Calculations on rhombohedral AgBiP2Se6 (R-3, #148) (lattice parameters and atomic positions from r2SCAN+rVV10) with an optimally tuned hybrid with spin-orbit coupling yield a calculated electronic band gap of 1.8 eV. In the lab, it shows a band gap of 1.4 eV (powder, 295 K, diffuse reflectance).
Calculations on InGaO3 II with RPBE yield a calculated electronic band gap of 1.2 eV. As measured, InGaO3 (β-Ga2O3 type, C2/m) has a band gap of 3.3 eV (approximate).